Computed values

## 3C-SiC (space group F-43m), at 7.5 GPa
PW91 results
static dielectric constant: 10
experiment: SiC (3C, F-43m) at ambient pressure: static permittivity 10

## tetragonal Ruddlesden-Popper Sr$_{3}$Hf$_{2}$O$_{7}$, at p = 3 GPa
DFT (PBEsol) results
volume: 14 Å³/atom

## GeSi$_{5}$ (space group P3m1), +2% uniaxial deformation along [0001]
Tersoff (force field) results
energy relative to the unstrained cell: 4.153 meV/atom
uniaxial stress, positive in tension: 3.257 GPa

## copper chloride (CuCl$_{2}$), 2D sheet
PBEsol+U results
remark: doubtful: it relaxed to a cell whose proportions differ from the given one's by over 8%
ionization energy: 7.0 eV

## cubic BaZrO$_{3}$ (space group Pm-3m), +0.75% uniaxial deformation along [001]
PET-OMat-S (machine-learned potential) results
volume: 15 Å³/atom
experiment: unstrained BaZrO3 (Pm-3m): volume 14.73 Å³/atom (diffraction)

## Ni$_{3}$Cu$_{3}$Sn$_{2}$ intermetallic (space group Pm), -1.5% (001) biaxial strain
DFT (PBE) results
lattice constant a: 4.608 Å
lattice constant b: 4.252 Å
lattice constant c: 5.516 Å
density: 9.284 g/cm³
mean distance to the nearest neighbour: 2.591 Å
shortest distance from Sn to its first shell of neighbours: 2.637 Å

## SnSiO4 (space group P21), +5.4% shear strain between [100] and [010]
RPBE results
calculated band gap: 2.5 eV

## Sn2Ge3S2Te3 (space group Cm), -1.6% uniaxial strain along [010]
r2SCAN meta-GGA results
volume: 27 Å³/atom